Computed values

According to PBEsol, hexagonal trisodium antimonide in P63/mmc (remark: without LO-TO splitting) has a highest zone-center phonon frequency of 200 cm-1.

Measurements on KI (Fm-3m) find a highest zone-centre phonon of 101 cm⁻¹ (film, far-infrared transmission). According to PBE+D3(BJ), rock-salt potassium iodide (on the lattice of RbI) (remark: without LO-TO splitting) has a highest zone-center phonon frequency of 75 cm-1.

According to PBEsol, fluorite-type lanthanum dihydride (remark: without LO-TO splitting) has a highest zone-center phonon frequency of 962 cm-1.

At the PBEsol level, hexagonal NaNbS2 in P63/mmc (remark: without LO-TO splitting) shows a highest zone-center phonon frequency of 419 cm-1.

Experimentally, unstrained CuAlO2 (delafossite, R-3m) has a highest zone-centre phonon of 767 cm⁻¹ (powder, Raman spectroscopy). At the PBEsol level, delafossite copper aluminum dioxide in R-3m (-1% biaxial strain in the (0001) plane) (remark: without LO-TO splitting) shows a highest zone-center phonon frequency of 760 cm-1.

According to EAM (force field), hexagonal close-packed rhenium (at 2 GPa) (remark: without LO-TO splitting) has a highest zone-center phonon frequency of 251 cm-1.

At the LDA level, NiAs-type PtSn in P63/mmc (at 4 GPa) (remark: without LO-TO splitting) shows a highest zone-center phonon frequency of 207 cm-1.

According to AM05, spinel lithium orthomolybdate (remark: without LO-TO splitting) has a highest zone-center phonon frequency of 892 cm-1.

When CuGaO2 (rhombohedral delafossite, R-3m) at ambient pressure is measured, the highest zone-centre phonon is 729 cm⁻¹ (Raman spectroscopy). According to PBEsol, delafossite CuGaO2 in R-3m (at 10 GPa) (remark: without LO-TO splitting) has a highest zone-center phonon frequency of 754 cm-1.

At the PET-OMAD-S (machine-learned potential) level, trigonal RuRh in P-3m1 (remark: without LO-TO splitting) shows a highest zone-center phonon frequency of 265 cm-1.

According to optB88-vdW, NaCl-type tin monoarsenide (at 4.5 GPa) (remark: without LO-TO splitting) has a highest zone-center phonon frequency of 84 cm-1.

According to PET-MAD-S 1.6 (machine-learned potential), trigonal HgZnS2 in P3m1 (remark: without LO-TO splitting) has a highest zone-center phonon frequency of 323 cm-1.

According to PBEsol, RuGa in Pm-3m (on the lattice of RuSi) (remark: without LO-TO splitting) has a highest zone-center phonon frequency of 269 cm-1.

According to PET-OMAD-S (machine-learned potential), tetragonal TiAl2Ru3 in P4/mmm (remark: without LO-TO splitting) has a highest zone-center phonon frequency of 344 cm-1.

At the r2SCAN level, cubic ZrLi in Pm-3m (remark: without LO-TO splitting) shows a highest zone-center phonon frequency of 400 cm-1.

At the PBEsol level, rhombohedral Zn3In2 in R-3m (remark: without LO-TO splitting) shows a highest zone-center phonon frequency of 207 cm-1.

Measurements on BN (F-43m) find a highest zone-centre phonon of 1056 cm⁻¹ (zinc blende (cubic), Raman scattering). According to PBEsol, BN in F-43m (remark: without LO-TO splitting) has a highest zone-center phonon frequency of 1051 cm-1.

According to r2SCAN, tetragonal Ti4CN3 in P4/mmm (remark: without LO-TO splitting) has a highest zone-center phonon frequency of 633 cm-1.

According to PET-OMAD-S (machine-learned potential), trigonal CaZn2P2 in P-3m1 (remark: without LO-TO splitting) has a highest zone-center phonon frequency of 291 cm-1.

According to PET-OMAD-S (machine-learned potential), trigonal SnSi3 in P3m1 (remark: without LO-TO splitting) has a highest zone-center phonon frequency of 443 cm-1.

At the PBEsol level, cubic perovskite CsCdF3 in Pm-3m (remark: without LO-TO splitting) shows a highest zone-center phonon frequency of 374 cm-1.

According to PET-OMat-S (machine-learned potential), InBPSb in R3m (remark: without LO-TO splitting) has a highest zone-center phonon frequency of 663 cm-1.

According to PBEsol, half-Heusler LiMgP (remark: without LO-TO splitting) has a highest zone-center phonon frequency of 352 cm-1.

At the PBEsol level, Cu3Au-type TaIr3 (remark: without LO-TO splitting) shows a highest zone-center phonon frequency of 179 cm-1.